* monoclinic LiSmMo2O8 [P2/c, #13]: r²SCAN lattice thermal conductivity κ_a at 300 K from r2SCAN BTE calculations 1.48 W/m-K, κ_ph(300 K) parallel to b from the Peierls–Boltzmann equation at the r²SCAN level 0.90 W/m-K, lattice thermal conductivity along the c axis at 300 K (BTE, r2SCAN) 1.20 W/m-K, cutoff MFP giving half of the total lattice thermal conductivity at 300 K by the BTE with the r2SCAN meta-GGA 1.8 nm, mean κ_lat at 300 K with no phonon–isotope scattering (r2SCAN phonon BTE) 1.19 W/m-K, 4ph scattering rate Γ_4ph normalised by the total rate for heat-carrying modes at 300 K (BTE with r2SCAN force constants) 17.8 %
* (10-11) rhombohedral Hf4N3 surface [R3m, #160]: r²SCAN surface energy 2.03 J m⁻²
* cubic ordered ZnTe0.25S0.75 [P-43m, #215]: r²SCAN r2SCAN-calculated ε_inf 6.08
* tetragonal Ga2BiSb [I-42d, #122]: HSE06 computed bandgap 0.00 eV
* tetragonal Mg2CdZn2S5 [I-4m2, #119]: r²SCAN κ_L along the highest-κ direction at 300 K (r2SCAN, BTE) 10.82 W/m-K
* monoclinic Cs2GeS3 [C2/m, #12]: r2SCAN+rVV10 calculated density 3.61 g/cm^3, energy of cohesion 3.64 eV atom⁻¹
* orthorhombic K2CuVS4 [Fddd, #70]: HSE06 computed bandgap 2.30 eV
* monoclinic Sr2Cu2ThSe5 [C2/m, #12]: r2SCAN+rVV10 volume 24.7 A^3/atom
* Ca2FePdO6 [P21/c], element: Fe: r2SCAN, contact part B_hf at Fe (Fermi contact term) 18.2 T
* alpha′-FeCo, double counting: fixed, bands: r2scan, kelvin: 600: r2SCAN+DMFT at 600 K with a fixed double counting resistivity change with the assumed scattering rate scaled by 0.1 9 %, DMFT power factor in the paramagnetic state at 600 K 0.2 μW/(cm K²), κ_el (DMFT, PM phase, T = 600 K) 18.5 W/m-K
* CaCu2O2 [I41/amd]: r²SCAN bulk modulus K 92 GPa
* tetragonal Na2[B(OH)4]Cl [P4/nmm, #129]: r²SCAN volume 10.4 A^3/atom; vs measured: volume 10.64 Å³/atom (diffraction)
* GdVO4 [I41/a]: r²SCAN formation energy from the elements -3.23 eV atom⁻¹
* tetragonal CaLa2Sb2 [I4/mmm, #139]: r2SCAN+rVV10 formation energy from the elements -1.24 eV atom⁻¹
* monoclinic Mn3(AsO4)2 [P2_1/c, #14]: r2SCAN+U bulk modulus K 80 GPa
* 1T-TiSe2: r²SCAN volume 23.1 A^3/atom; vs measured: volume 21.80 Å³/atom (diffraction)
* ZrSnO4 [P2/c], temperature: 300: r²SCAN lattice thermal conductivity along the c axis at 300 K (BTE, r2SCAN) 13.36 W/m-K, r2SCAN isotope effect P = (κ_pure − κ_nat)/κ_nat on the lattice thermal conductivity at 300 K 1.54 %
* trigonal ordered Ga0.5Al0.5N [P3m1, #156]: Boltzmann equation in the hybrid HSE06 off-diagonal share of the lattice thermal conductivity at 300 K in an HSE06 BTE calculation 0.03 %, max/min LTC anisotropy at 300 K (DFT-HSE06 + BTE) 1.55, phonon thermal conductivity κ_ph in the direction where it is lowest, from the Boltzmann equation with HSE06 at 300 K 138.58 W/m-K, average phonon broadening relative to mode frequency at 300 K from the BTE with the HSE06 hybrid functional 0.30 %, HSE06 lattice thermal conductivity κ_lat at 300 K, averaged over x, y and z 189.63 W/m-K
* (11-24) hexagonal VPtAl surface [P6_3/mmc, #194]: r²SCAN E_vac − E_F 4.44 eV
* trigonal Ti4Al2CO [P-3m1, #164]: HSE06 net magnetic moment μ 0.03 μ_B/atom
* (111) orthorhombic Nd2Co2In surface [Cmmm, #65]: r²SCAN surface energy 1.18 J m⁻²
* cubic Li3Pb [Fm-3m, #225]: r²SCAN net magnetic moment μ 0.00 μ_B/atom
* cubic Tm3PbC [Pm-3m, #221]: r²SCAN volume 22.2 A^3/atom
* cubic Mo3Os2C [P4_132, #213]: r2SCAN, intrinsic part, bands filled at 300 K r2SCAN spin Hall conductivity with spin polarization parallel to the spin current 0 ħ/e S/cm, intrinsic spin Hall conductivity calculated with r²SCAN 109 ħ/e S/cm
* ZrBi [Cmcm]: r2SCAN, intrinsic part, bands filled at 300 K r2SCAN spin Hall conductivity with spin polarization parallel to the spin current 153 ħ/e S/cm, intrinsic spin Hall conductivity calculated with r²SCAN -137 ħ/e S/cm
* monoclinic Ti(SeO3)2 [P2_1/c, #14]: r²SCAN formation energy from the elements -1.63 eV atom⁻¹
* Bi3SbSe6 [P21/m]: HSE06, with r2SCAN's spin-orbit correction computed bandgap of the photodiode absorber 0.89 eV
* rhombohedral ZnMnCl4 [R-3m, #166]: r2SCAN+DMFT at 600 K with no U on the anions DMFT-calculated solar absorptivity at a film thickness of 200 nm 0.0 %, DMFT absorption coefficient at 633 nm 0.0 per μm
* Cu5Au4Al [P-1], (10-2) surface: r²SCAN E_vac − E_F 4.94 eV
* rutile SnO2 [P4_2/mnm, #136], temperature: 300: GGA-PBEsol c-axis lattice thermal conductivity at 300 K (BTE, PBEsol) 49.94 W/m-K; vs measured: thermal conductivity 98 W/(m K) (along c, 300 K)
* hexagonal Y2Zn2Te [P-6m2, #187], wavelength: 633, thickness: 10: r2SCAN+rVV10, for the best-conducting or the mean polarisation (remark: above a zero of ε1 at 1.87 eV that is too damped to count) energy of the first plasmon for the polarisation of highest conductivity or averaged over polarisations 13.91 eV
* WF6 [Pnma], (210) surface: r2SCAN+rVV10 surface energy 0.12 J m⁻²